Volume: calculated and measured

BaCu4As2 (R-3m): calculated: PET-OMAD-S (machine-learned potential) 17.4 Å³/atom; PBEsol 17.32 Å³/atom; HSE06 18.24 Å³/atom; LDA 16.87 Å³/atom; r²SCAN 17.88 Å³/atom | lab: 18.09 Å³/atom (diffraction)
C8H20I4N2O2Pb (C2/c): calculated: r2SCAN+rVV10 12.58 Å³/atom | lab: 12.74 Å³/atom (100 K, diffraction)
KNbO(P2O7) (P21/c): calculated: r²SCAN 15 Å³/atom | lab: 14.96 Å³/atom (diffraction)
ZnC4H2O4·2H2O (P21/c): calculated: r2SCAN+rVV10 8.69 Å³/atom | lab: 9.06 Å³/atom (298 K, diffraction)
Ag4HgGe2S7 (Cc): calculated: PBEsol 21.9 Å³/atom; r2SCAN+rVV10 22.19 Å³/atom; HSE06 23.06 Å³/atom; r²SCAN 22.68 Å³/atom; r2SCANh 22.68 Å³/atom | lab: 22.32 Å³/atom (diffraction)
Fe7Sb10O18Br8 (P-1): calculated: r2SCAN+U+rVV10 18.82 Å³/atom | lab: 18.91 Å³/atom (293 K, diffraction)
C7H8MnN4O3 (P-1): calculated: r2SCAN+rVV10 9.31 Å³/atom | lab: 9.91 Å³/atom (293 K, diffraction)
C8H11Cl2CuN2 (P-1): calculated: r2SCAN+rVV10 9.94 Å³/atom | lab: 10.51 Å³/atom (193 K, diffraction)
C2H12BI3N2 (P21/m): calculated: r2SCAN+rVV10 13.44 Å³/atom | lab: 13.89 Å³/atom (93 K, diffraction)
TlC6OF5 (P-1): calculated: r2SCAN+rVV10 12.74 Å³/atom | lab: 13.41 Å³/atom (213 K, diffraction)
KFe3(SeO4)2(OH)6 (R-3m): calculated: r2SCAN+U 10.73 Å³/atom | lab: 10.61 Å³/atom (183 K, diffraction)
C7H10N2O5 (P21): calculated: r2SCAN+rVV10 8.07 Å³/atom | lab: 8.48 Å³/atom (110 K, diffraction)